Calculated properties

formula; space group; case; functional; remark; result; lab value
AlYO3; P3m1; -; GW (G0W0@PBE); -; calculated lowest direct bandgap 4.622 eV; -
ZrSiC2; P63mc; -; SevenNet-0 (machine-learned potential); -; bulk elastic modulus 183 GPa; -
Ba3HfSn2O9; P4/mmm; -; SevenNet-l3i5 (machine-learned potential); -; "Voigt–Reuss–Hill shear modulus 93.15 GPa; polycrystalline Young's modulus (Hill) 230.3 GPa"; -
AuCu3O8; Amm2; at 2 GPa; PBE+D3(BJ); -; average DOS within approximately ±0.4 eV of the Fermi level 0.574 states/eV per atom; -
YFe6GaGe5; P6mm; -; DFT-PBE; -; average volume per atom 14 Å3/atom; -
cubic Laves phase ZrV2; -; -; revPBE; -; average DOS within approximately ±0.2 eV of the Fermi level 2.083 states/eV per atom; -
In; I4/mmm; at 8 GPa; DFT-PBE; -; "ρλ figure of merit for basal-plane transport 6.754 10⁻¹⁶ Ω m²; ρλ product along [001] 6.122 10⁻¹⁶ Ω m²"; -
cubic BTO; -; -2.4% biaxial strain in the (001) plane, other dimensions held; rigid-ion Morse (force field); without LO-TO splitting; highest Γ-point phonon frequency 694 cm⁻¹; unstrained BaTiO3 (tetragonal perovskite, P4mm): highest zone-centre phonon 520 cm⁻¹ (powder, 300 K, Raman spectroscopy)
Mn2ZrTiO6; R3; +3.6% biaxial strain in the (0001) plane; DFT-PBEsol; not the ground state; net magnetization 1.0 μB per atom; -
TiN (titanium nitride); Fm-3m; on the lattice of TiC; DFT-PBE; -; "mean nearest-neighbour distance 2.167 Å; avg. NN distance at the N site (6 neighbors) 2.167 Å"; -
Sn2PbSeTe2; P3m1; -; DFT-r2SCAN; -; "volumetric mass density 6.865 g/cm3; length of lattice vector a 4.458 Å; avg. NN distance at the Pb site (6 neighbors) 3.181 Å"; -
W2AlN3; P-6m2; -; DFT-PBE; -; calculated E_gap 0.0 eV; -